Q: What does r2SCAN give for a Pt substitutional on W in SrWO₄ (strontium tungstate) [C2/c] (1-in-4 replacement)?
A: The a is 7.364 angstrom, the cell length b is 11.58 angstrom, the cell length c is 5.117 angstrom, the average distance from the dopant site to its 4 nearest neighbors is 1.893 angstrom and the per-atom volume change ΔV/V_0 is -3.223 %.

Q: What does r2SCAN give for a Si substitutional on Cu in 2H delafossite YCuO₂ (12.5% Si doping)?
A: The a is 3.557 angstrom, the cell length c is 11.07 angstrom, the average distance from the dopant site to its 2 nearest neighbors is 1.664 angstrom and the per-atom volume change ΔV/V_0 is -0.810 %.

Task: estimate the r2SCAN result for a Sb substitutional on Hg in HgGaAlS₃Se [P1] (1-in-5 replacement).
Answer: a 5.691 angstrom, cell length b 5.796 angstrom, cell length c 6.472 angstrom, average distance from the dopant site to its 4 nearest neighbors 2.801 angstrom and per-atom volume change ΔV/V_0 2.217 %

Task: estimate the r2SCAN result for TaNi₂Al₃ [P4/mmm].
Answer: a 2.862 angstrom and cell length c 9.738 angstrom

Task: estimate the r2SCAN result for Zr₂Ni₂Sn [P4₂/mnm].
Answer: a 7.065 angstrom and cell length c 6.825 angstrom
In the lab, Zr2Ni2Sn (P42/mnm) shows a = 7.032, c = 6.801 Å (single crystal, single-crystal X-ray diffraction).

Q: What does r2SCAN give for an Al substitutional on Cu (4-fold site) in mcbirneyite (copper(II) orthovanadate) (1-in-6 replacement)?
A: The a is 5.504 angstrom, the cell length b is 4.901 angstrom, the cell length c is 6.379 angstrom, the average distance from the dopant site to its 4 nearest neighbors is 1.883 angstrom and the per-atom volume change ΔV/V_0 is -4.605 %.

Task: estimate the r2SCAN result for a Ta substitutional on Ca in cubic inverse perovskite Ca₃GeO (1-in-24 replacement).
Answer: a 4.682 angstrom, average distance from the dopant site to its 2 nearest neighbors 2.306 angstrom and per-atom volume change ΔV/V_0 -1.452 %

Task: estimate the r2SCAN result for Si₄C [I4₁/amd].
Answer: a 3.522 angstrom and cell length c 25.42 angstrom

Q: What does HSE06 give for Zn₃S₂Te [Imm2]?
A: The a is 4.011 angstrom, the cell length b is 12.03 angstrom and the cell length c is 5.643 angstrom.

Q: What does r2SCAN give for Sn substituting for In in Ni6In2N [Fm-3m] (1 in 8)?
A: The a is 7.535 angstrom, the average distance from the dopant site to its 12 nearest neighbors is 2.648 angstrom and the per-atom volume change ΔV/V_0 is 0.134 %.

Q: What does r2SCAN give for a Ga substitutional on Ir in CaIrO₃ (calcium iridate) [P6₃22] (1-in-6 replacement)?
A: The a is 5.493 angstrom, the cell length c is 5.150 angstrom, the average distance from the dopant site to its 6 nearest neighbors is 1.999 angstrom and the per-atom volume change ΔV/V_0 is -0.335 %.

Q: What does r2SCAN give for Nb₂W₅C₇ [P6̄m2]?
A: The a is 2.946 angstrom and the cell length c is 19.96 angstrom.

Task: estimate the r2SCAN result for Y2Pd6B [R-3m].
Answer: a 6.008 angstrom, cell length c 13.97 angstrom, mass per unit volume 9.432 g/cm3, average distance from each atom to its closest neighbor 2.312 angstrom and closest atom–atom distance 2.143 angstrom

Task: estimate the HSE06 result for a Rh substitutional on Zn in zinc gallate spinel (12.5% Rh doping).
Answer: a 8.364 angstrom, average distance from the dopant site to its 4 nearest neighbors 2.086 angstrom and per-atom volume change ΔV/V_0 1.020 %

Q: What does r2SCAN give for CuZnAs [P3̄m1]?
A: The a is 4.027 angstrom, the cell length c is 7.225 angstrom, the mass per unit volume is 6.672 g/cm3, the average distance from each atom to its closest neighbor is 2.447 angstrom and the closest atom–atom distance is 2.414 angstrom.

Q: What does r2SCAN give for Hf4NO [P-1]?
A: The a is 5.096 angstrom, the cell length b is 6.385 angstrom and the cell length c is 6.471 angstrom.

Q: What does PBEsol give for Ru substituting for Rh in MnRh [Pm-3m] (1 in 16)?
A: The a is 2.985 angstrom, the average distance from the dopant site to its 8 nearest neighbors is 2.579 angstrom and the per-atom volume change ΔV/V_0 is -0.257 %.

Task: estimate the r2SCAN result for a Cd substitutional on Zn (site 3 of 3) in Ti₂Zn₅Sn [Pbam] (1-in-20 replacement).
Answer: a 5.658 angstrom, cell length b 11.27 angstrom, cell length c 3.956 angstrom, average distance from the dopant site to its 12 nearest neighbors 2.849 angstrom and per-atom volume change ΔV/V_0 1.381 %

Q: What does r2SCAN give for TiVSn [I4/mmm]?
A: The a is 3.847 angstrom, the cell length c is 14.37 angstrom, the mass per unit volume is 6.795 g/cm3, the average distance from each atom to its closest neighbor is 2.735 angstrom and the closest atom–atom distance is 2.720 angstrom.

Task: estimate the r2SCAN result for a Ge substitutional on In in Zr₅In₂Sn [I4/mcm] (1-in-8 replacement).
Answer: a 7.556 angstrom, cell length c 12.66 angstrom, average distance from the dopant site to its 9 nearest neighbors 2.861 angstrom and per-atom volume change ΔV/V_0 -1.065 %

Q: What does PBEsol give for an As substitutional on S (site 3 of 4) in Pb₄Sn₃S₄Se₃ [Cm] (1-in-12 replacement)?
A: The a is 7.211 angstrom, the cell length b is 4.188 angstrom, the cell length c is 24.14 angstrom, the average distance from the dopant site to its 6 nearest neighbors is 2.927 angstrom and the per-atom volume change ΔV/V_0 is -0.052 %.

Q: What does r2SCAN give for an Ir substitutional on Co in CrCoPt₂ [P4/mmm] (1-in-8 replacement) (remark: doubtful)?
A: The a is 3.855 angstrom, the cell length c is 3.761 angstrom, the average distance from the dopant site to its 12 nearest neighbors is 2.715 angstrom and the per-atom volume change ΔV/V_0 is 0.595 %.

Task: estimate the r2SCAN result for an Al substitutional on Ga in Cu₂Ga₂Se₃Te [C2] (1-in-8 replacement).
Answer: a 12.63 angstrom, cell length b 5.712 angstrom, cell length c 5.726 angstrom, average distance from the dopant site to its 4 nearest neighbors 2.467 angstrom and per-atom volume change ΔV/V_0 -0.054 %

Task: estimate the r2SCAN result for HfWO5 [Pm].
Answer: a 6.405 angstrom, cell length b 3.775 angstrom, cell length c 7.418 angstrom, mass per unit volume 8.193 g/cm3, average distance from each atom to its closest neighbor 1.892 angstrom and conventional-cell β 91.49 deg

Q: What does HSE06 give for Si substituting for Bi in LaBiAl2O6 [Imm2] (1 in 4)?
A: The a is 5.352 angstrom, the cell length b is 7.409 angstrom, the cell length c is 5.475 angstrom and the per-atom volume change ΔV/V_0 is -0.698 %.

Q: What does r2SCAN give for MoPd₂ [I4/mmm]?
A: The a is 2.739 angstrom and the cell length c is 11.94 angstrom.

Q: What does rev-vdW-DF2 give for BeSe8 [P1] (far pair) (remark: doubtful)?
A: The a is 7.313 angstrom.

Q: What does r2SCAN give for Sr2Pd6Sn [C2/m]?
A: The a is 10.13 angstrom, the cell length b is 5.832 angstrom, the cell length c is 6.346 angstrom, the mass per unit volume is 8.540 g/cm3, the average distance from each atom to its closest neighbor is 2.733 angstrom and the conventional-cell β is 104.7 deg.

Q: What does r2SCAN give for AlGe₂₇C₄ [Cm]?
A: The a is 12.64 angstrom, the cell length b is 15.08 angstrom and the cell length c is 9.138 angstrom.

Q: What does r2SCAN give for La₃Pt₂Pd₂Ge₄ [Immm]?
A: The a is 4.305 angstrom, the cell length b is 4.367 angstrom and the cell length c is 25.02 angstrom.

Task: estimate the r2SCAN result for La2YGaN [P4/mmm].
Answer: a 5.068 angstrom and cell length c 4.783 angstrom

Q: What does rVV10 give for Hf₄VS₉Te [P3m1]?
A: The a is 3.645 angstrom and the cell length c is 29.67 angstrom.